DFT results

| compound | space group | case | method | remark | calculated bandgap [eV] | measured |
|---|---|---|---|---|---|---|
| trigonal ordered Mg0.25Cd0.25Zn0.5Se | #156 | - | HSE06@PBE | - | 1.97 | - |
| Ni4GaAl7 | R3m | - | DFT (PBEsol) | - | 0.00 | - |
| monoclinic cobalt tantalate (CoTa2O6) | #12 | -2.4% (001) biaxial strain | DFT (PBEsol) | doubtful: the gap is so narrow that the bands may be crossed or inverted | 0.11 | CoTa2O6 (P42/mnm): optical gap 3.22 eV (taking the gap as direct, at an unstated temperature, by diffuse reflectance, on a powder) |
| rhombohedral scandium aluminate (ScAlO3) | #148 | at p = 4.5 GPa | HSE06 hybrid DFT | - | 6.49 | - |